DFT results

## Li2BaPH in Cmcm
evGW0@r2SCAN results
calculated energy band gap: 2.37 eV

## FeRu3 in I4/mmm
BEEF-vdW results
magnetization M: 0.00 μ_B/atom

## H-phase Ti₂SC
PET-MAD-S 1.6 (machine-learned potential) results
mean atomic volume: 12.5 Å3/atom
experiment: volume 12.49 Å³/atom (diffraction)

## Y₄SnBiS₂ in P2/m
WC results
mean atomic volume: 24.9 Å3/atom